Computed values

According to HSE06, Cl6DyNa3 (P21/c, #14) has a high-frequency dielectric constant of 2.65, a refractive index (RI) of 1.63, a birefringence magnitude of 0.008, a reflectivity below the band gap of 0.057 and an optical polarizability of 20.6 Å³ per formula unit.

At the HSE06 level, Ba2O5Sc2 (C2/c, #15) shows a high-frequency dielectric constant of 3.50, a refractive index (RI) of 1.87, a birefringence magnitude of 0.074, a reflectivity below the band gap of 0.092 and an optical polarizability of 17.2 Å³ per formula unit.

According to r2SCAN, KPb (I41/acd, #142) has a high-frequency dielectric constant of 11.6, an ionic permittivity of 5.16, a refractive index (RI) of 3.40, a birefringence magnitude of 0.115, a reflectivity below the band gap of 0.298 and an optical polarizability of 14.9 Å³ per formula unit.

According to r2SCAN, As4HgMgSi2 (I-4, #82) has a high-frequency dielectric constant of 11.5, an ionic permittivity of 3.36, a refractive index (RI) of 3.40, a birefringence magnitude of 0.070, a reflectivity below the band gap of 0.297 and an optical polarizability of 35.2 Å³ per formula unit.

At the HSE06 level, AgBiIn4S8 (R3m, #160) shows a high-frequency dielectric constant of 7.10, a refractive index (RI) of 2.67, a birefringence magnitude of 0.090, a reflectivity below the band gap of 0.206 and an optical polarizability of 53.7 Å³ per formula unit.

At the HSE06 level, Al4La2O9 (Pbam, #55) shows a high-frequency dielectric constant of 3.39, a refractive index (RI) of 1.84, a birefringence magnitude of 0.067, a reflectivity below the band gap of 0.087 and an optical polarizability of 19.2 Å³ per formula unit.

According to HSE06, F6In2MnZn (Fm-3m, #225) has a high-frequency dielectric constant of 3.46, a refractive index (RI) of 1.86, a birefringence magnitude of 0.000, a reflectivity below the band gap of 0.091 and an optical polarizability of 15.7 Å³ per formula unit.

At the HSE06 level, Ce(SO4)2·4H2O (Fddd, #70) shows a high-frequency dielectric constant of 3.01, a refractive index (RI) of 1.74, a birefringence magnitude of 0.182, a reflectivity below the band gap of 0.072 and an optical polarizability of 21.5 Å³ per formula unit. In the lab, Ce(SO4)2(H2O)4 (phase not stated) shows a refractive index of 1.654 (single crystal, least principal value, orange form).

At the HSE06 level, Al2B2O7Sn (R32, #155) shows a high-frequency dielectric constant of 2.79, a refractive index (RI) of 1.67, a birefringence magnitude of 0.126, a reflectivity below the band gap of 0.063 and an optical polarizability of 14.9 Å³ per formula unit.

At the HSE06 level, r-boron nitride shows a high-frequency dielectric constant of 3.79, a refractive index (RI) of 1.95, a birefringence magnitude of 0.477, a reflectivity below the band gap of 0.103 and an optical polarizability of 2.03 Å³ per formula unit. When BN (cubic, F-43m) is measured, the refractive index is 2.12. When BN (hexagonal layered (hBN), P63/mmc) is measured, the size of the birefringence is 0.9 (single crystal, at 250 nm, optically negative, imaging spectroscopic ellipsometry). When BN (phase not stated) is measured, the electronic permittivity is 4.5 (optical dielectric constant).

At the r2SCAN level, AlTaO4 (Pbcn) shows a high-frequency dielectric constant of 4.50, an ionic permittivity of 28.5, a refractive index (RI) of 2.12, a birefringence magnitude of 0.115, a reflectivity below the band gap of 0.129 and an optical polarizability of 7.72 Å³ per formula unit.

At the PBEsol+U level, O4TaTi (Cmmm, #65) shows a high-frequency dielectric constant of 5.62, an ionic permittivity of 60.5, a refractive index (RI) of 2.37, a birefringence magnitude of 0.399, a reflectivity below the band gap of 0.165 and an optical polarizability of 10.0 Å³ per formula unit.

At the HSE06 level, Ba2CrO5 (C2/m) shows a high-frequency dielectric constant of 3.41, a refractive index (RI) of 1.85, a birefringence magnitude of 0.052, a reflectivity below the band gap of 0.088 and an optical polarizability of 15.4 Å³ per formula unit.

At the HSE06 level, Ge2Se4Si (P21/c, #14) shows a high-frequency dielectric constant of 7.78, a refractive index (RI) of 2.79, a birefringence magnitude of 0.474, a reflectivity below the band gap of 0.223 and an optical polarizability of 29.9 Å³ per formula unit.

At the r2SCAN and r2SCAN+rVV10 level, HgTe3Zn2 (Cc, #9) shows a high-frequency dielectric constant of 9.30, an ionic permittivity of 4.13, a refractive index (RI) of 3.05, a birefringence magnitude of 0.038, a reflectivity below the band gap of 0.256 and an optical polarizability of 31.7 Å³ per formula unit.

At the HSE06 level, hexagonal K2SiF6 (P63mc) shows a high-frequency dielectric constant of 1.88, a refractive index (RI) of 1.37, a birefringence magnitude of 0.007, a reflectivity below the band gap of 0.025 and an optical polarizability of 6.74 Å³ per formula unit. When K2SiF6 (I1_1 type, Fm-3m) is measured, the refractive index is 1.3391 (at 589 nm).

At the r2SCAN level, K2O2Sn (P212121, #19) shows a high-frequency dielectric constant of 3.51, an ionic permittivity of 4.93, a refractive index (RI) of 1.87, a birefringence magnitude of 0.049, a reflectivity below the band gap of 0.093 and an optical polarizability of 11.8 Å³ per formula unit.

According to HSE06, Ba3P2Se8 (P-3m1, #164) has a high-frequency dielectric constant of 5.67, a refractive index (RI) of 2.38, a birefringence magnitude of 0.014, a reflectivity below the band gap of 0.167 and an optical polarizability of 54.7 Å³ per formula unit.

According to HSE06, BaH4Mg (Cmcm, #63) has a high-frequency dielectric constant of 4.11, a refractive index (RI) of 2.03, a birefringence magnitude of 0.053, a reflectivity below the band gap of 0.115 and an optical polarizability of 9.84 Å³ per formula unit.

According to r2SCAN and r2SCAN+rVV10, Ag2HgSe3SiTe (Cm, #8) has a high-frequency dielectric constant of 9.49, a refractive index (RI) of 3.08, a birefringence magnitude of 0.132, a reflectivity below the band gap of 0.260, an optical polarizability of 37.3 Å³ per formula unit and a highest polar longitudinal optical phonon frequency of 425 cm-1.

At the r2SCAN and r2SCAN+rVV10 level, Ca2Se3Sn (Immm, #71) (remark: has imaginary modes) shows a high-frequency dielectric constant of 9.13, a refractive index (RI) of 3.02, a birefringence magnitude of 0.887, a reflectivity below the band gap of 0.253, an optical polarizability of 27.6 Å³ per formula unit and a highest polar longitudinal optical phonon frequency of 246 cm-1.

According to r2SCAN, MgO3Sn2 (Pnma, #62) has a high-frequency dielectric constant of 6.43, an ionic permittivity of 9.62, a refractive index (RI) of 2.54, a birefringence magnitude of 0.443, a reflectivity below the band gap of 0.189 and an optical polarizability of 14.5 Å³ per formula unit.

According to HSE06, GeO5PV (P-1, #2) has a high-frequency dielectric constant of 3.67, a refractive index (RI) of 1.91, a birefringence magnitude of 0.088, a reflectivity below the band gap of 0.098 and an optical polarizability of 11.2 Å³ per formula unit.

According to HSE06, ClO4PU (Cmcm, #63) has a high-frequency dielectric constant of 3.53, a refractive index (RI) of 1.88, a birefringence magnitude of 0.203, a reflectivity below the band gap of 0.093 and an optical polarizability of 11.9 Å³ per formula unit.

According to HSE06, P2S6V (P1, #1) has a high-frequency dielectric constant of 7.84, a refractive index (RI) of 2.80, a birefringence magnitude of 0.713, a reflectivity below the band gap of 0.224 and an optical polarizability of 31.7 Å³ per formula unit.

At the r2SCAN+U and HSE06 level, NiSb2F8 (C2/c) shows a high-frequency dielectric constant of 2.29, an ionic permittivity of 3.83, a refractive index (RI) of 1.51, a birefringence magnitude of 0.022, a reflectivity below the band gap of 0.042 and an optical polarizability of 13.6 Å³ per formula unit.

At the HSE06 level, CuC4ONH7Cl (C2/m, #12) shows a high-frequency dielectric constant of 2.69, a refractive index (RI) of 1.64, a birefringence magnitude of 0.139, a reflectivity below the band gap of 0.059 and an optical polarizability of 13.0 Å³ per formula unit.

According to HSE06, BaGeTe2 (C2/c, #15) has a high-frequency dielectric constant of 7.77, a refractive index (RI) of 2.79, a birefringence magnitude of 0.631, a reflectivity below the band gap of 0.223 and an optical polarizability of 25.2 Å³ per formula unit.

According to HSE06, Bi3Mn4O12(NO3) (P312) has a high-frequency dielectric constant of 5.56, a refractive index (RI) of 2.36, a birefringence magnitude of 0.300, a reflectivity below the band gap of 0.164 and an optical polarizability of 40.0 Å³ per formula unit.

At the HSE06 level, cotunnite-type stannous chloride (Pnma, #62) shows a high-frequency dielectric constant of 4.56, a refractive index (RI) of 2.13, a birefringence magnitude of 0.191, a reflectivity below the band gap of 0.131 and an optical polarizability of 10.2 Å³ per formula unit.

According to HSE06, C8H16Ba2O14 (P-1, #2) has a high-frequency dielectric constant of 2.46, a refractive index (RI) of 1.57, a birefringence magnitude of 0.097, a reflectivity below the band gap of 0.049 and an optical polarizability of 30.1 Å³ per formula unit.

According to HSE06, H3KMgN2 (Pnma, #62) has a high-frequency dielectric constant of 2.76, a refractive index (RI) of 1.66, a birefringence magnitude of 0.037, a reflectivity below the band gap of 0.062 and an optical polarizability of 7.44 Å³ per formula unit.